| Formula | Symmetry | Case | Method | Volume per atom [Å³/atom] | lab value |
|---|---|---|---|---|---|
| Ga₂SbAs | P3m1 | (0001)-plane biaxial strain: +3% | PET-MAD-S 1.6 (machine-learned potential) | 27.1 | - |
| Co3S4 | Fd-3m | -1% biaxial strain in the (001) plane | DFT (PBEsol) | 13.7 | unstrained Co3S4 (Fd-3m): volume = 14.84 Å³/atom (diffraction) |
| Rb2PdCl4 | P4/mmm | +0.8% biaxial strain in the (001) plane | PET-MAD-S 1.6 (machine-learned potential) | 32.7 | - |
| PbZrCO | P3m1 | - | rev-vdW-DF2 | 19.0 | - |
| BiSbTe3 | Cm | - | PBE+D3(BJ) | 31.7 | - |
| cadmium oxide (CdO) | P4₂/mnm | - | MACE-MPA-0 (machine-learned potential) | 17.9 | CdO (Fm-3m): volume = 12.94 Å³/atom (diffraction) |
| FePtNi₆ | P4/mmm | uniaxially strained by +3% along [110] | MACE-MPA-0 (machine-learned potential) | 11.8 | - |
| Mg3Cu2O5 | Immm | - | MACE-MPA-0 (machine-learned potential) | 9.7 | - |
| AlPt₂ | I4/mmm | - | AM05 | 14.3 | - |
| Na₂AuP | Cmcm | - | PET-OMAD-S (machine-learned potential) | 21.1 | - |
| PbSiGe₂ | Pmm2 | - | RPBE | 28.0 | - |
| WTiSSe₃ | P3m1 | (0001)-plane biaxial strain: +3% | PBE+D3(BJ) | 20.7 | - |
| GeSiO₄ | Cmmm | - | PET-OMat-S (machine-learned potential) | 8.9 | - |
| TiTa₇ | P2/m | - | DFT (PBE) | 18.2 | - |
| Ba₃O₂Se | I4/mmm | - | SevenNet-0 (machine-learned potential) | 28.3 | - |
| SnWO₅ | I4mm | - | DFT (PBE) | 19.0 | - |
| W6CoPt | P4/mmm | - | MACE-MPA-0 (machine-learned potential) | 15.1 | - |
| Rb₂FCl | Pma2 | - | DFT (PBE) | 33.1 | - |
| Y₅Fe₄Rh₁₁B₄ | P4/mmm | - | DFT (PBE) | 14.7 | - |
| Ag₂Nb₃S₆Te | Amm2 | - | PET-OMAD-S (machine-learned potential) | 19.0 | - |
| Pt3Pd5 | Cmm2 | -1% biaxial strain in the (001) plane | EAM (force field) | 14.6 | - |
| Pd₂Ni₆GeSi₇ | Pm | uniaxially strained by -2.25% along [010] | DFT (PBEsol) | 12.7 | - |
| TiWS₃Se | P3m1 | - | GFN1-xTB (tight binding) | 17.3 | - |
| Cs₄SnWCl₁₂ | P4/mmm | - | DFT (PBE) | 33.5 | - |